Calculated properties

tetragonal Ti2Fe2Co2AlGa [P-4m2] by MACE-MPA-0 (machine-learned potential) → average volume per atom 12 Å³/atom
rhombohedral Cs3Rb2CuBiSb [R3m] by LDA → theoretical Eg 0.4 eV
Ba2CdS3 [Pnma] by r2SCAN → largest Cd–ligand distance in the first coordination shell 2.576 angstrom
cubic BeIn5O8 [F-43m] by MACE-MPA-0 (machine-learned potential) → ΔHf -1.7 eV atom⁻¹
cubic MnIrCoSn [F-43m], +2% uniaxial strain along [110] by PBEsol+DMFT → largest screened d-shell local moment in the paramagnetic phase 3.712 μB, maximum instantaneous local moment of a d shell 3.842 μB
In3GaN4 [Pm-3m] by r2SCAN → ρ_calc 8.137 g/cm^3, avg. NN distance rNN 2.289 angstrom, lattice parameter a 4.578 angstrom, average nearest-neighbor distance at the 6-coordinate Ga site 2.289 angstrom
orthorhombic CsMg2Hg2As3 [Pmmm] by PBEsol → average volume per atom 26 Å³/atom
tetragonal Sr2Pt3AuPb4 [P-4m2] by PBEsol → D(E) averaged from about 0.2 eV below to about 0.2 eV above EF 0.489 states/eV per atom
8H-SiC, -2.4% biaxial strain in the (11-20) plane by HSE06 → theoretical Eg^dir 3.826 eV, harmonic average of the effective mass of holes over crystal directions 0.552 m_e, energy difference ΔE with respect to the unstrained lattice 22.16 meV/atom, mean in-plane stress σ∥ (positive = tensile) -14.70 GPa; vs experiment: unstrained SiC (3C, F-43m): smallest direct gap = 6.0 eV (298 K); unstrained SiC (α, P63mc): hole mass = 1 m_e (weighted average)
YLuH2O2S2 [Pm], +1.2% biaxial strain in the (001) plane by HSE06+BSE (remark: doubtful) → exciton binding energy (lowest direct state) 0.521 eV
hexagonal CdMoN2 [P63mc] by PET-MAD-S 1.6 (machine-learned potential) → average volume per atom 12 Å³/atom
orthorhombic Sc2TaCo [Imm2], +2% biaxial strain in the (010) plane, other dimensions held by AM05 → D(E) averaged from about 0.2 eV below to about 0.2 eV above EF 0.956 states/eV per atom, avg. Fermi velocity vF 2.463 10⁵ m/s
tetragonal MnRuNi2Al4 [P4/mmm] by HISS → net magnetic moment μ 0.4 μB/atom
monoclinic Li2HgSnSSe3 [Cm] by r2SCAN → ΔHf -0.8 eV atom⁻¹
Mo3WSe12 [Cm] by rev-vdW-DF2 → average volume per atom 27 Å³/atom
CuAu-type InGaP2 by MACE-MPA-0 (machine-learned potential) → ΔHf -0.3 eV atom⁻¹
tetragonal Ba2Zn2As2O [I4/mmm] by MS-PBEl → theoretical Eg 0.0 eV
monoclinic C28H16S2 [P21/c], at 4.5 GPa by r2SCAN+D3(BJ) (remark: without LO-TO splitting) → ω_max(Γ) 3317 cm⁻¹
tetragonal Rb2AuBr7 [I4/mmm] by vdW-DF-C09 → me* 0.37 m_e
tetragonal BaAl2SnO6 [P4/mmm], on the lattice of BaTi2SnO6 by TASK → D(E) averaged from about 0.2 eV below to about 0.2 eV above EF 0.274 states/eV per atom
VAu2 [Cmcm], +3.6% biaxial strain in the (010) plane, other dimensions held by HSE06 (remark: doubtful) → energy difference ΔE with respect to the unstrained lattice 33.97 meV/atom, mean in-plane stress σ∥ (positive = tensile) 8.031 GPa
hexagonal Ba4Rh2AuZn [P-6m2] by SevenNet-0 (machine-learned potential) → average volume per atom 40 Å³/atom
monoclinic Ga3Al5PAs7 [Pm], -1.6% uniaxial strain along [001] by HSE06 → theoretical Eg^dir 1.842 eV, energy difference ΔE with respect to the unstrained lattice 2.611 meV/atom, stress along the uniaxial loading direction (positive for tension) -2.213 GPa
cubic Ni2CuIn [Fm-3m] by PBEsol (remark: without LO-TO splitting) → ω_max(Γ) 236 cm⁻¹
monoclinic BaCF [C2/m] by r2SCANh → theoretical Eg^dir 4.554 eV
rhombohedral La3Au3Sb2AsH3 [R3] by PBEsol → average volume per atom 19 Å³/atom
tetragonal CaNiCl4 [I4/mcm] by MACE-MPA-0 (machine-learned potential) → elastic constant C44 3.74 GPa, Hill-averaged Poisson ratio 0.406, polycrystalline P-wave velocity 3.950 km s⁻¹, polycrystalline transverse sound velocity 1.572 km s⁻¹, elastic-constant Debye temperature TD 185.3 K
tetragonal RbCuC2 [P42/mmc] by LDA → theoretical Eg 1.7 eV
CO2 phase III by HSE06+D3 (remark: doubtful: two programs disagree under rVV10) → average volume per atom 15 Å³/atom; vs experiment: CO2 (Pa-3): volume = 14.82 Å³/atom (150 K, diffraction)
tetragonal Pb5SSe3Te [I4mm] by MACE-MPA-0 (machine-learned potential) (remark: without LO-TO splitting) → ω_max(Γ) 215 cm⁻¹
tetragonal BeCdGe2P4 [I-4] by PBEsol → average volume per atom 20 Å³/atom
FeSi-type CrGe by r2SCAN → D(E) averaged from about 0.2 eV below to about 0.2 eV above EF 0.530 states/eV per atom, DOS spin polarization near EF -41.82 %, maximum atom-resolved spin moment 2.096 μB